Computed values

Formula & Symmetry & Case & Functional & Remark & Result & measured \\
\hline
GeMoO4 & I41md & - & r2SCAN+U & - & incompressibility 247 GPa & - \\
Ni$_2$O$_5$Sn & P2/m, no. 10 & - & r2SCAN+U+rVV10 & the magnetic order is undecided & total magnetic moment per atom 0.03 Bohr magnetons per atom & - \\
O$_6$Sc$_2$SnTi & P$\bar{3}$, no. 147 & - & r2SCAN+rVV10 & - & ΔE$_f$ -3.23 eV atom⁻¹ & - \\
AlC$_2$Ca & P$\bar{3}$1m, no. 162 & - & r2SCAN+rVV10 & the magnetic order is undecided & maximum local moment m$_{max}$ 0.07 Bohr magnetons; magnetization 0.04 T; modulus of the electron spin polarization P(E$_F$) 36 % & - \\
AgC$_3$Zn$_5$ & P3m1, no. 156 & - & r²SCAN & - & average volume per atom 12.6 Å^3/atom & - \\
BLi$_5$O$_4$ & Pmmn, no. 59 & - & r²SCAN & - & ΔE$_f$ -2.24 eV atom⁻¹ & - \\
LiMg2CoFeS5 & P3m1 & - & r²SCAN & - & calculated energy gap 0.00 eV & - \\
Nb4Mn6NiBe & P-3m1 & (01-12) surface, no spin & GGA-PBEsol & - & E$_{vac}$ − E$_F$ 4.22 eV & - \\
CuPdO2 & Fmmm & - & r2SCAN+U & - & maximum local moment m$_{max}$ 0.63 Bohr magnetons; magnetization 0.00 T; ferromagnetic stabilization energy relative to the lowest competing magnetic order -32 meV per magnetic atom & - \\
LaNa$_3$O$_{12}$Os$_2$Si$_2$ & Pn$\bar{3}$, no. 201 & - & HSE & - & average volume per atom 10.1 Å^3/atom & - \\
MnTiTe2 & Pmna & - & r2SCAN+rVV10 & - & average volume per atom 25.5 Å^3/atom & - \\
Ti2Ni3Bi3 & Fdd2 & - & r2SCAN+rVV10 & - & total magnetic moment per atom 0.00 Bohr magnetons per atom & - \\
NiHf2GeTe5 & P-3m1 & - & r2SCAN+rVV10 & - & average volume per atom 27.6 Å^3/atom & - \\
In$_3$LaO$_6$ & P2$_1$/c, no. 14 & - & r²SCAN & - & total magnetic moment per atom 0.00 Bohr magnetons per atom & - \\
CoHfN$_3$Y & R3m, no. 160 & - & r2SCANh & - & average volume per atom 12.6 Å^3/atom & - \\
NO$_2$SnTa & P$\bar{1}$, no. 2 & - & rev-vdW-DF2 & - & total magnetic moment per atom 0.00 Bohr magnetons per atom & - \\
Br$_8$PmTa & P2/c, no. 13 & - & r2SCAN+rVV10 & - & average volume per atom 32.9 Å^3/atom & - \\
FeO$_2$Tl & P2$_1$, no. 4 & - & r2SCAN+U, by a search for non-collinear orders & - & total magnetic moment allowing for noncollinear order 0.00 μB per formula unit & - \\
SrNb2O5 & P2/m & - & r²SCAN & - & calculated density 5.56 g/cc; E$_{compound}$ − E$_{competing}$ phases 21 meV atom⁻¹; DOS(E$_F$) 0.16 per eV per atom & - \\
Mn$_7$Sc$_2$ & P1, no. 1 & - & r²SCAN & - & total magnetic moment per atom 0.00 Bohr magnetons per atom & - \\
Al$_4$Ni$_3$O$_{12}$Sm & Im$\bar{3}$, no. 204 & - & r²SCAN & - & G 144 GPa; Young's modulus of elasticity 359 GPa & - \\
BaO$_4$Sc$_2$ & Fd$\bar{3}$m, no. 227 & - & GGA-PBEsol & - & average volume per atom 14.8 Å^3/atom & BaO4Sc2 (C2/c): volume = 14.01 Å³/atom (diffraction) \\
BFePd$_3$ & Pm$\bar{3}$m, no. 221 & - & r²SCAN & - & calculated density 9.18 g/cc; E$_{compound}$ − E$_{competing}$ phases 268 meV atom⁻¹; E$_{coh}$ per atom 4.60 eV atom⁻¹; DOS(E$_F$) 0.81 per eV per atom & - \\
FeNiPd2As2 & P-4m2 & - & r²SCAN & - & incompressibility 112 GPa & - \\
FeGe$_3$Pd$_2$ & Pnma, no. 62 & double counting: fixed, bands: r2scan, kelvin: 600 & r2SCAN+DMFT at 600 K with a fixed double counting, paramagnetic & - & E$_g$ (DMFT, paramagnetic) 0.0 eV; largest persistent on-site moment along one axis in the paramagnetic DMFT solution 0.87 Bohr magnetons; maximum DMFT instantaneous local moment √⟨m_z²⟩ 1.86 Bohr magnetons & - \\
Mo2SiO7 & P2 & - & r2SCAN+rVV10 & - & ΔE$_f$ -2.35 eV atom⁻¹ & - \\
CaN$_{12}$NaNi$_2$Ti$_8$ & C2/m, no. 12 & (100)-oriented surface & r²SCAN & - & E$_{vac}$ − E$_F$ 4.38 eV & - \\
Nb$_2$Ni$_3$P$_4$ & P$\bar{6}$2m, no. 189 & - & r2SCAN+rVV10 & - & calculated density 6.74 g/cc; E$_{compound}$ − E$_{competing}$ phases 180 meV atom⁻¹; E$_{coh}$ per atom 5.34 eV atom⁻¹; DOS(E$_F$) 0.17 per eV per atom & - \\
AlFeRh$_2$ & P4/mmm, no. 123 & - & the RPA on formation and cohesion (on r2SCAN's orbitals) & - & E$_{coh}$ (RPA) 5.34 eV atom⁻¹; RPA formation energy -0.66 eV atom⁻¹ & - \\
O$_3$W & P6$_3$, no. 173 & (10$\bar{1}$0)-oriented surface & r²SCAN & - & specific surface energy 0.61 J/m^2 & - \\
BaGa$_5$Si$_3$ & P$\bar{1}$, no. 2 & - & r²SCAN & - & average volume per atom 21.8 Å^3/atom & - \\
F$_3$La & P$\bar{3}$m1, no. 164 & - & r²SCAN & - & calculated minimum vertical gap between the valence and conduction bands 7.53 eV & F3La (P-3c1): band gap = 9.7 eV \\